Simulation summary

[DFT-PBEsol] alpha-quartz silica, (0001) facet, 9.1 Å film: calculated band gap = 3.65 eV; vs experiment: bulk SiO2 (quartz, P3121): band gap 9.0 eV (approximate)
[WC] Cl1 Li1 N1 Y1 (R3m), (11-20) facet, 7.0 Å film: calculated band gap = 2.00 eV
[r2SCAN+D3(BJ)] Mo1 S6 W2 (Cm), two-dimensional structure, 1 layer: calculated band gap = 1.88 eV
[DFT (r2SCAN)] H1 Si3, two-dimensional structure, with Br for the outermost H: calculated band gap = 1.14 eV
[HSE06@PBE] zirconium disulfide (P21/c), (001) facet, 6.2 Å film: calculated band gap = 2.18 eV; vs experiment: bulk ZrS2 (C6, P-3m1): band gap 1.68 eV (indirect)
[LAK] Al1 O6 Sc1 Y2 (P-6m2): calculated band gap = 3.72 eV
[DFT-PBEsol] AgMg2GaSe4 (Pmn21): calculated band gap = 1.40 eV
[DFT-PBE] C4 Cs1 K3 Pt2 (P3m1): calculated band gap = 1.04 eV
[HSE06@PBE] gallium(II) sulfide (P-6m2), two-dimensional structure, 1 layer: calculated band gap = 3.33 eV; vs experiment: GaS (hexagonal layered, P63/mmc): optical gap 3.02 eV (few layers, film, 2 layers, UV-visible absorption spectroscopy)
[DFT-PBEsol] Co2 Cu1 (P-3m1), (10-10) facet, 10.7 Å film: calculated band gap = 0.00 eV
[DFT-PBEsol] ordered Sn0.25Si0.75 (Pmma), (100) facet, 5.9 Å film, hydrogen-capped: calculated band gap = 1.17 eV
[DFT-PBE] Ge1 Hf4 O16 Si3 (P-43m): calculated band gap = 4.59 eV
[hybrid DFT (HSE06)] ordered Zr0.5Ti0.5O2 (I-4m2), (100) facet, 7.8 Å film: calculated band gap = 4.64 eV; vs experiment: bulk Zr0.5Ti0.5O2 (alloy, Pbcn): band gap 3.65 eV (diffuse reflectance at room temperature)
[HSE06@PBE] magnesium acetylide (I4/mmm), (001) facet, 11.2 Å film: calculated band gap = 3.55 eV
[HSE06@PBE] ordered In0.5Ga0.5N (I-42d), (110) facet, 3.4 Å film: calculated band gap = 2.34 eV; vs experiment: In0.5Ga0.5N (alloy, wurtzite, P63mc): band gap 1.75 eV (film, 295 K, optical absorption)
[rVV10] Nb2 S5 (Pmmn), two-dimensional structure, 1 layer: calculated band gap = 0.86 eV
[hybrid DFT (HSE06)] 1T-hafnium disulfide: calculated band gap = 1.64 eV; vs experiment: band gap 2.0 eV (indirect)
[HSE06@PBE] ordered Ge0.4Si0.6 (C2/m), (001) facet, 5.3 Å film, hydrogen-capped: calculated band gap = 2.94 eV
[PBE+D4] rock-salt NaBr (Fm-3m), (110) surface, 10.6 Å film: calculated band gap = 3.60 eV; vs experiment: bulk NaBr (NaCl structure, Fm-3m): band gap 7.5 eV
[DFT-PBEsol] In2Ga6As5N3 (Pm): calculated band gap = 0.00 eV
[vdW-DF-cx] Al2 Ni1 Ru1 (P4/mmm): calculated band gap = 0.00 eV
[HSEsol] O1 S1 Sn1 (P213), (001) facet, 5.7 Å film: calculated band gap = 1.42 eV
[HSE06@PBE] rock-salt MgS (Fm-3m), (110) surface, 20.1 Å film: calculated band gap = 2.81 eV
[DFT (r2SCAN)] Co1 Pd1 Si2 (P21), (100) facet, 13.8 Å film: calculated band gap = 0.00 eV
[DFT (r2SCAN)] C1 Hf1 N1 Ti1 (R3m), (11-20) facet, 4.7 Å film: calculated band gap = 0.00 eV
[hybrid DFT (HSE06)] ordered RuGe0.5Si0.5 (P21), (100) facet, 14.4 Å film: calculated band gap = 0.00 eV; vs experiment: bulk RuGe0.5Si0.5 (alloy, P213): band gap 0.2 eV (electrical transport)
[hybrid DFT (HSE06)] rock-salt PbTe (Fm-3m): calculated band gap = 0.86 eV; vs experiment: band gap 0.3 eV (rock-salt)
[HSE06@PBE] CsKF2 (P4/mmm): calculated band gap = 6.94 eV
[PBE0@PBE] orthorhombic antimony selenide (Pnma): calculated band gap = 1.88 eV; vs experiment: band gap 1.2 eV (orthorhombic)
[DFT (r2SCAN)] Ag1 Bi1 In1 (Imm2), (010) facet, 6.3 Å film: calculated band gap = 0.00 eV
[DFT-PBE] zinc selenide: calculated band gap = 1.15 eV; vs experiment: band gap 2.6 eV (cubic)
[DFT (r2SCAN)] Al1 As1 B3 N2 P1 (Cm): calculated band gap = 0.49 eV